First-principles data

## L12 Pt3Ag (Pm-3m), -0.5% uniaxial strain along [110]
r²SCAN results
volume: 15.6 Å³ per atom
observed: unstrained Pt3Ag (Pm-3m): volume = 14.83 Å³/atom (diffraction)

## SrRhIrGe2 (I-4m2)
LAK results
volume: 19.8 Å³ per atom

## C2H4N2Te2 (P21/c)
PBEsol+D3 results
remark: doubtful: it includes the strain energy of another functional's geometry
energy of formation: 0.23 eV per atom

## C6H5N3OS (P2_1, #4)
r²SCAN+D3(BJ) results
remark: without LO-TO splitting
top optical phonon: 3213 cm⁻¹

## MnS2Se4Ta2 (P3m1, #156)
r²SCAN results
density of states within about 0.2 eV of the Fermi level: 0.360 states/eV per atom
spin polarisation near the Fermi level: -7.79 %
largest spin moment on one atom: 3.536 μB

## SnSeTe (P-3m1)
HSE06+D3(BJ) results
computed band gap: 0.00 eV

## Ba2O4Ta (I4/mmm, #139), +1.6% strain applied along the [001] axis
r²SCAN+rVV10 results
volume: 16.0 Å³ per atom

## tetrataenite (FeNi), uniaxial ε_[110] = +2.25%, ε_⊥ = 0
GGA-PBEsol results
mean distance to the nearest neighbour: 2.483 Å
shortest distance from Fe to its first shell of neighbours: 2.483 Å
longest distance from Fe to its first shell of neighbours: 2.511 Å